Simulation summary

Crystal & Symmetry & System & experiment & Functional & Remark & Result \\
\hline
ZrO$_{2}$ & P4$_{2}$/nmc & +1.5% shear strain between [001] and [110] & - & DFT-r2SCAN & doubtful & hole effective mass m$_{h}$* harmonically averaged over directions 1.521 m0 \\
Co$_{4}$Cu$_{5}$Ni & P2/m & -0.8% uniaxial strain along [100] & - & DFT-r2SCAN & - & distance from Cu to its farthest first-shell neighbor 2.572 Å; average Poisson strain 0.226 % \\
Ag$_{2}$PdSe$_{2}$ & Cmc2$_{1}$ & - & - & DFT-r2SCAN & doubtful: the gap is so narrow that the bands may be crossed or inverted & computed direct gap E$_{g}$,dir 0.401 eV \\
Sr$_{2}$MnBr$_{6}$ & R$\bar{3}$ & - & - & DFT (LDA) & - & total magnetic moment per atom 0.56 μ_B/atom \\
C$_{2}$H$_{8}$ClNOPb & P$\bar{1}$ & - & - & evGW0@PBEsol & - & computed direct gap E$_{g}$,dir 4.785 eV \\
Be$_{2}$ZnSSe$_{2}$ & Cmc2$_{1}$ & - & - & DFT-HSE06 & - & computed direct gap E$_{g}$,dir 4.433 eV \\
ZrSn$_{2}$S$_{6}$ & P$\bar{3}$1c & - & - & rev-vdW-DF2 & - & computed direct gap E$_{g}$,dir 0.696 eV \\
kotulskite (PdTe) & P6$_{3}$/mmc & - & volume 21.17 Å³/atom (diffraction) & DFT-r2SCAN & - & atomic volume 21.8 A^3/atom \\
CaZrPb$_{2}$O$_{6}$ & F$\bar{4}$3m & - & - & DFT-r2SCAN & - & energy at which optical absorption first reaches 10 per micrometre 3.969 eV; reflectance R at λ = 589 nm 16.91 %; n at 589 nm 2.397; optical extinction coefficient at a wavelength of 589 nm 0.000; n at 193 nm 2.196; optical extinction coefficient at a wavelength of 193 nm 1.386 \\
perovskite-type Mn$_{4}$C & - & +1.2% uniaxial strain along [001] & - & DFT-r2SCAN & doubtful & atomic volume 12.3 A^3/atom \\
MgLa2SnO6 & R-3 & - & - & SCAN & - & atomic volume 12.8 A^3/atom \\
MoRu$_{5}$ & Cmmm & - & - & DFT-PBEsol & - & formation enthalpy 0.06 eV/atom \\